First-principles data

Cs<sub>2</sub>CaCl<sub>2</sub>I<sub>2</sub> (#139), uniaxial strain ε = +3% along [100] by PBEsol → static dielectric constant 7.2
Ga3AlN2Sb2 (Cmm2) by PET-OMat-S (machine-learned potential) → highest zone-centre vibration of the computed cell 655.9 cm⁻¹
thortveitite-type Sc2Ge2O7 (C2/m), -0.75% biaxial strain in the (100) plane by DSH+SOC → calculated band gap 8.02 eV
Pb<sub>4</sub>SnS<sub>5</sub> (#139) by r2SCAN → lattice constant a 4.203 Å, lattice constant c 29.72 Å, density 7.006 g/cm³, mean distance to the nearest neighbour 2.939 Å
Au4CuIn (P3m1) by PBEsol → lowest optical phonon at the zone centre (negative if imaginary) 31.72 cm⁻¹
Cd<sub>2</sub>SnSiAs<sub>4</sub> (#121) by HSE12s → lowest optical phonon at the zone centre (negative if imaginary) 54.40 cm⁻¹
3R-niobium disulphide, strained +4.5% in shear between [11-20] and [0001] by HSE06+D3(BJ) → density of states within about 0.2 eV of the Fermi level 0.701 states/eV per atom, mean Fermi velocity 3.002 10⁵ m/s, energy relative to the unstrained cell 2.007 meV/atom, shear stress 0.784 GPa
Be<sub>3</sub>CdSe<sub>2</sub>Te<sub>2</sub> (#160) by PBEsol → elastic constant C13 33.73 GPa, elastic constant C33 133.0 GPa, elastic constant C44 27.02 GPa, Poisson's ratio (Hill average) 0.275, longitudinal speed of sound in a polycrystal 4.444 km/s, transverse speed of sound in a polycrystal 2.474 km/s
Y<sub>2</sub>MgAl (#123) by rSCAN → density of states within about 0.2 eV of the Fermi level 0.558 states/eV per atom, mean Fermi velocity 3.461 10⁵ m/s
yttrium sesquiselenide (#12), under biaxial strain of -3% in the (001) plane by HSE06 → volume 27.8 Å³ per atom
barium monoxide (#136) by HSE06 → volume 27.1 Å³ per atom
Ca<sub>2</sub>Rh<sub>2</sub>Ag (#12) by HSE06 → calculated band gap 0.00 eV
TaMo<sub>5</sub> (#65), under biaxial strain of +2% in the (001) plane by HSE06 → density of states within about 0.2 eV of the Fermi level 0.390 states/eV per atom, mean in-plane stress, positive in tension 8.156 GPa
Zn4Pt2InAl (P-6m2) by PBEsol → elastic constant C33 173.2 GPa, elastic constant C44 22.46 GPa, Poisson's ratio (Hill average) 0.391, longitudinal speed of sound in a polycrystal 4.040 km/s, transverse speed of sound in a polycrystal 1.707 km/s, elastic Debye temperature 226.6 K
Mg<sub>2</sub>Zn<sub>3</sub>Se<sub>4</sub>Te (#160), uniaxial strain ε = -1.2% along [1-100] by HSE06 → lattice constant a 4.124 Å, lattice constant c 51.62 Å, density 4.473 g/cm³, mean distance to the nearest neighbour 2.512 Å, shortest distance from Se to its first shell of neighbours 2.465 Å, longest distance from Se to its first shell of neighbours 2.575 Å
GaB<sub>3</sub>Sb<sub>2</sub>As<sub>2</sub> (#8), uniaxial strain ε = +1% along [010] by r2SCAN (remark: doubtful: differences from other cells or methods may come from unequal k-meshes, smearings or other settings) → lowest optical phonon at the zone centre (negative if imaginary) 41.40 cm⁻¹
PbSn<sub>3</sub>S<sub>4</sub> (#65) by SOGGA11 → formation energy -0.37 eV per atom
CsNa<sub>2</sub>BiBr<sub>6</sub> (#146), +2.4% biaxial strain parallel to (0001), zero out-of-plane strain by PBEsol (remark: without LO-TO splitting) → highest zone-center phonon frequency 160 cm⁻¹
hcp zinc metal (#194), hcp (A3) input geometry by r2SCAN+D3(BJ) → resistivity times mean free path, ρλ (in the basal plane) 10.69 10⁻¹⁶ Ω m², resistivity times mean free path, ρλ (along c) 7.547 10⁻¹⁶ Ω m²
Al<sub>5</sub>NP<sub>4</sub> (#44) by PBEsol → formation energy -0.63 eV per atom
AIS (#31) by PET-OMat-S (machine-learned potential) → volume 25.7 Å³ per atom [expt.: AgInS2 (R-3m): volume = 19.76 Å³/atom (diffraction)]
Ga<sub>4</sub>AlAs<sub>3</sub>Sb<sub>2</sub> (#160), under biaxial strain of +1.2% in the (10-10) plane by PET-OMAD-S+D3(BJ) (machine-learned potential) → lowest optical phonon at the zone centre (negative if imaginary) 33.63 cm⁻¹
CdPb2Sn2Te5 (Imm2) by PBEsol (remark: without LO-TO splitting) → highest zone-center phonon frequency 121 cm⁻¹
BaAuBSe<sub>3</sub> (#12), under 6 GPa pressure by HSE06 → lattice constant a 11.46 Å, lattice constant b 6.691 Å, lattice constant c 7.891 Å, density 7.105 g/cm³, mean distance to the nearest neighbour 2.230 Å, mean distance from the Au site to its 5 nearest neighbours 2.772 Å
KMg4As3 (R-3m) by HSE06 → formation energy -0.75 eV per atom
zinc-blende boron nitride, strained +2.25% in shear between [110] and [001] by HSE06 → mean distance to the nearest neighbour 1.542 Å, shortest distance from N to its first shell of neighbours 1.542 Å, longest distance from N to its first shell of neighbours 1.573 Å
Nb2WTiC4 (P3m1) by r2SCAN → density of states within about 0.2 eV of the Fermi level 0.526 states/eV per atom
HfPt2S2Se4 (P3m1) by r2SCAN+rVV10 (remark: doubtful: it includes the strain energy of another functional's geometry) → formation energy -0.87 eV per atom
Ga<sub>4</sub>P<sub>2</sub>AsSb (#111) by LDA → formation energy -0.26 eV per atom
27R-carborundum, uniaxial strain ε = +3% along [1-100] by optB86b-vdW → calculated band gap 1.82 eV [expt.: unstrained SiC (6H, P63mc): band gap = 3.02 eV (indirect)]
NaLa2TaS2O4 (P1) by r2SCAN (remark: doubtful) → mean electron effective mass 1.47 electron masses
ZrTiBr<sub>8</sub> (#3) by rVV10 (remark: doubtful) → mean electron effective mass 3.78 electron masses